DFT results

Q: What does DFT-r2SCAN give for Hf2TiN (space group Immm)?
A: The energy of formation is -1.0 eV/atom.

Q: What does DFT-r2SCAN give for CuAu-ordered CuInS2 (space group P-4m2)?
A: The energy of formation is -0.6 eV/atom.
Experimentally, CuInS2 (I-42d) has a formation enthalpy of -222 kJ/mol (give or take 0.034, from 902 to 1,110 K, by Knudsen-cell mass spectrometry).

Q: What does DFT-r2SCAN give for YCuSeS (space group P3m1)?
A: The energy of formation is -1.5 eV/atom.

Q: What does r2SCAN+rVV10 give for Zn2Al2S5 (space group P21)?
A: The energy of formation is -1.1 eV/atom.

Q: What does DFT-r2SCAN give for Ca3Ir2Ge3 (space group Cmcm)?
A: The energy of formation is -0.7 eV/atom.

Task: estimate the DFT-r2SCAN result for La2Rh3Ga (space group R-3m).
Answer: energy of formation -0.9 eV/atom

Task: estimate the r2SCAN+rVV10 result for SnTe (space group R3m).
Answer: energy of formation -0.3 eV/atom
When SnTe (Fm-3m) is measured, the formation enthalpy is -59.4 kJ/mol, or -0.308 eV/atom.

Task: estimate the DFT-r2SCAN result for α-SrSiO3.
Answer: energy of formation -3.3 eV/atom
Experiment gives it a formation enthalpy of -1633.9 kJ/mol (298 K).

Task: estimate the r2SCAN+rVV10 result for Ge7SiTe8 (space group Fm-3m).
Answer: energy of formation 0.0 eV/atom

Task: estimate the DFT-r2SCAN result for Mn2Fe3Ga3 (space group C2/m).
Answer: energy of formation -0.1 eV/atom

Q: What does r2SCAN+U give for Fe8O9 (space group P-1)?
A: The energy of formation is -1.5 eV/atom.

Task: estimate the DFT-r2SCAN result for MnGa4O8 (space group C2/m).
Answer: energy of formation -2.1 eV/atom

Q: What does r2SCAN+U give for NiVO4 (space group C2/m)?
A: The energy of formation is -1.7 eV/atom.

Task: estimate the DFT-r2SCAN result for Nd3TcO7 (space group Amm2).
Answer: energy of formation -3.1 eV/atom

Q: What does r2SCAN+U give for SrMn2F6 (space group P-31m)?
A: The energy of formation is -3.4 eV/atom.

Q: What does DFT-r2SCAN give for NiSnSb2 (space group Immm)?
A: The energy of formation is -0.1 eV/atom.

Q: What does DFT-r2SCAN give for Ti3SnN (space group Pm-3m)?
A: The energy of formation is -1.0 eV/atom.

Q: What does r2SCAN+rVV10 give for CsSnSeS2 (space group P-1)?
A: The energy of formation is -0.9 eV/atom.